According to HSE12s, Ba2 Sb2 Sr1 (P-3m1, no. 164) has a calculated smallest direct gap of 1.080 eV.

At the DFT-PBEsol level, Al4 Ga1 N5 (Immm, no. 71) (uniaxially strained by +1.5% along [010]) shows an energy relative to the unstrained cell of 1.808 meV/atom and a uniaxial stress, positive in tension of 4.544 GPa.

At the MACE-MPA-0 (machine-learned potential) level, B1 Si2 Ta6 (P-62m, no. 189) shows a shear modulus (Hill average) of 109.3 GPa, a Young's modulus (Hill average) of 278.3 GPa, an elastic constant C11 of 337.6 GPa, an elastic constant C12 of 153.9 GPa, an elastic constant C13 of 133.7 GPa and an elastic constant C33 of 323.6 GPa.

Measurements on FeS2 (Pa-3) at ambient pressure find a volume of 13.24 Å³/atom (diffraction). At the PBEsol+U level, cubic iron disulphide (pressure: 15 GPa) shows a volume of 11.9 Å³ per atom.

At the DFT-r2SCAN level, Al1 As5 Ga1 In2 Sb1 (Cm, no. 8) shows a volume of 26.8 Å³ per atom.

At the DFT-PBEsol level, Sn2O3 (tin sesquioxide) (P21/c, no. 14) (ε_biax = -2.25% in the (001) plane) shows a static permittivity of 21.0.

According to DFT-PBEsol, Lu4 O9 Sr3 (R3, no. 146) has a mean electron mass of 0.39 electron masses.

According to LDA (VWN), As1 Ba1 Mn1 (P4/nmm, no. 129) has a density of states within about 0.2 eV of the Fermi level of 0.716 states/eV per atom, a spin polarisation near the Fermi level of -37.24 % and a largest spin moment on one atom of 1.930 μB.

According to HSE12, Al2 Co3 Zn1 (P4/mmm, no. 123) has a volume of 11.2 Å³ per atom.

At the DFT-PBEsol level, Ti2InP (P63/mmc) shows an energy of formation of -0.79 eV per atom.

At the DFT (LDA) level, As5 B1 Ga2 In2 (I-4m2, no. 119) shows a shear modulus (Hill average) of 37.98 GPa, a Young's modulus (Hill average) of 97.20 GPa, an elastic constant C11 of 123.0 GPa, an elastic constant C12 of 38.39 GPa, an elastic constant C13 of 54.71 GPa and an elastic constant C33 of 121.5 GPa.

At the DFT-PBEsol level, Al1 H3 K3 Sb3 Sc2 (R3, no. 146) (at the lattice parameters of Rb3Sc2AlSb3H3) shows a lowest optical phonon at the zone centre (negative if imaginary) of 30.76 cm⁻¹, a mean electronic relative permittivity of 6.571 and a long-wavelength refractive index (mean over directions) of 2.563.

At the DFT-PBEsol level, Ba1 Ir1 Zr1 (P4/nmm, no. 129) (remark: without LO-TO splitting) shows a top optical phonon of 211 cm⁻¹.

At the DFT (LDA) level, C4 Ge1 Si3 Ta2 (I-4m2, no. 119) (ε_biax = -1.5% in the (110) plane) shows a calculated band gap of 0.00 eV.

According to DFT-PBEsol, As3 Ga4 In1 N2 (R3m, no. 160) (remark: without LO-TO splitting) has a top optical phonon of 605 cm⁻¹.

According to PET-OMAD-S (machine-learned potential), Al3 As6 Ga2 In1 (Pmm2, no. 25) has a mean lattice thermal conductivity at 300 K of 14.37 W/(m K) and a mean lattice thermal conductivity at 300 K with a single isotope of each element of 14.44 W/(m K).

According to CHGNet 0.3.0 (machine-learned potential), Al1 As3 In3 Sb1 (Pmm2, no. 25) (pressure: 0.5 GPa) has a volume of 28.8 Å³ per atom.

According to PET-OMat-S (machine-learned potential), C3 Nb3 Zr1 (R3m, no. 160) (remark: doubtful: the cell is unstable against strain in DFT) has a bulk modulus of 209 GPa.

Measurements on Lu2V2O7 (Fd-3m) at ambient pressure find an ordered moment of 0.95 μB (powder, for V, 5 K, SQUID saturation moment per V). According to r²SCAN-L, pyrochlore Lu2V2O7 (pressure: 3 GPa) has a density of states within about 0.4 eV of the Fermi level of 0.288 states/eV per atom, a spin polarisation near the Fermi level of 99.19 % and a largest spin moment on one atom of 0.984 μB.

In the lab, unstrained PdTe2 (P-3m1) shows a volume of 23.90 Å³/atom (113 K, diffraction). At the SevenNet-l3i5 (machine-learned potential) level, PdTe2 (palladium ditelluride) (P-3m1, no. 164) (uniaxially strained by +2% along [11-20]) shows a volume of 25.4 Å³ per atom.

At the MACE-MPA-0+D3(BJ) (machine-learned potential) level, Cd2 Mg1 O5 Zn2 (Imm2, no. 44) shows a lowest optical phonon at the zone centre (negative if imaginary) of 47.27 cm⁻¹.

According to DFT-r2SCAN, As1 Zr2 (I4/mmm, no. 139) (pressure: 4 GPa) has a change in volume of -2.886 %.

According to PET-OMat-S (machine-learned potential), Heusler HfPd2Sn (Fm-3m, no. 225) has an energy of formation of -0.70 eV per atom.

At the DFT-PBEsol level, Ca2TaN3 (C2/c) shows an energy of formation of -1.35 eV per atom.